DFT results

4H-silicon carbide (P63mc), uniaxial strain ∥ [0001]: +1% by GGA-PBE (remark: without LO-TO splitting) => highest phonon wavenumber at q = 0 (without LO–TO splitting) 880 cm⁻¹; vs experimental value: unstrained SiC (3-layer polytype, F-43m): highest zone-centre phonon = 795 cm⁻¹ (Raman)
Pt2Si (I4/mmm), +3.6% uniaxial strain along [100] by GGA-PBEsol => average volume per atom 15.4 Å^3/atom; vs experimental value: unstrained Pt2Si (I4/mmm): volume = 15.49 Å³/atom (diffraction)
potassium hexahydridoplatinate (Fm-3m), (110) plane strained biaxially by +2.4%, remaining dimensions unchanged by PET-OMat-S (machine-learned potential) => strain energy per atom 1.933 meV per atom, ⟨σ_∥⟩ (tension positive) 0.796 GPa
B3 zinc oxide, [001]–[110] shear strain: +5.4% by GGA-PBE => hole conductivity effective mass (directional harmonic mean) 0.411 mₑ; vs experimental value: unstrained ZnO (wurtzite, P63mc): hole mass = 0.59 m_e
Ga2AlAs3 (P3m1), +1.2% biaxial strain in the (0001) plane by GLLB-SC => electron effective mass 0.08 mₑ
Ti3Ba4O10 (Cmce), uniaxial [010] strain of +2.4%, laterally clamped by GGA-PBEsol => mean nearest-neighbour (NN) spacing 2.127 angstrom, shortest bond length from Ba to its first coordination sphere 2.711 angstrom, distance from Ba to its farthest first-shell neighbor 2.975 angstrom
MnTa2NbO8 (Imm2) by optB88-vdW (remark: not the ground state) => magnetization M 0.33 Bohr magnetons per atom
SnSi3O8 (C2) by GGA-PBEsol => formation energy -2.50 eV per atom
SnGe3Se4 (Pm) by DFT-LDA (remark: doubtful: it includes the strain energy of another functional's geometry) => formation energy -0.24 eV per atom
Mg2SSe (P-4m2), +1% uniaxial strain along [110] by GGA-PBEsol (remark: without LO-TO splitting) => highest phonon wavenumber at q = 0 (without LO–TO splitting) 324 cm⁻¹
CsKCl2 (Cmcm) by DFT-LDA (remark: doubtful) => hole conductivity effective mass (directional harmonic mean) 2.553 mₑ
Sb4S3Se3, two-dimensional (2D) nanosheet, +1% in-plane biaxial strain by GGA-PBEsol => strain energy per atom 0.897 meV per atom, mean in-plane stress (σ_xx + σ_yy)/2 (negative in compression) 0.422 N/m
ZrPtS4, sheet, +2% uniaxial strain in its plane, at right angles to a shortest lattice vector by DFT-LDA => electron affinity (EA) 5.49 eV
Sc2Ge2Te5 (P-3m1) by DFT-LDA (remark: doubtful: it includes the strain energy of another functional's geometry) => formation energy -0.70 eV per atom
AlGa3In2N6 (Cm), -1.5% isotropic strain within the (100) plane by GFN1-xTB (tight binding) => strain energy per atom 3.632 meV per atom, ⟨σ_∥⟩ (tension positive) -2.807 GPa
ScAlO3 (R3c) by GGA-PBE => calculated density 3.986 g/cm³, mean nearest-neighbour (NN) spacing 1.925 angstrom, a-axis length 5.100 angstrom, c lattice constant 13.31 angstrom, mean Al-site bond distance (CN = 6) 1.940 angstrom; vs experimental value: ScAlO3 (perovskite, Pnma): density = 4.28 g/cm³
SnCsBrI2 perovskite (P4/mmm), (001) plane strained biaxially by +1.5%, remaining dimensions unchanged by GGA-PBEsol (remark: doubtful) => strain energy per atom 2.890 meV per atom
Ni6Cr2As3 (Pmmn) by GGA-PBE => average volume per atom 12.6 Å^3/atom
SnNi2Tm6 (Immm) by GGA-PBE => a-axis length 9.162 angstrom, unit-cell parameter b 9.518 angstrom, c lattice constant 10.03 angstrom
LiAg2Cd (Fm-3m) by GGA-PBEsol => electronic density of states near the Fermi level (within about 0.2 eV) 0.300 states/eV per atom, average electron speed at the Fermi level 11.84 10⁵ m/s, G_H 11.90 GPa, Young's modulus (Voigt–Reuss–Hill average) 33.89 GPa, elastic tensor component C11 74.98 GPa, elastic tensor component C12 74.56 GPa
VCrO3 (R3) by GGA-PBE => electronic density of states near the Fermi level (within about 0.2 eV) 0.722 states/eV per atom, electron spin polarization in an energy window around E_F 24.40 %, largest single-site spin moment (m_max) 2.165 μ_B
Ti3SeS2 (Cm), -1.6% uniaxial strain along [100] by DFT-LDA (remark: doubtful) => electronic density of states near the Fermi level (within about 0.2 eV) 0.206 states/eV per atom
Ni3PdSi4 (Pm), (001) plane strained biaxially by +1.5%, remaining dimensions unchanged by r²SCAN => electronic density of states near the Fermi level (within about 0.2 eV) 0.248 states/eV per atom
Al4PAs3 (Pc), lattice fixed to that of Ga4PAs3 by DFT-LDA => calculated bandgap energy 1.30 eV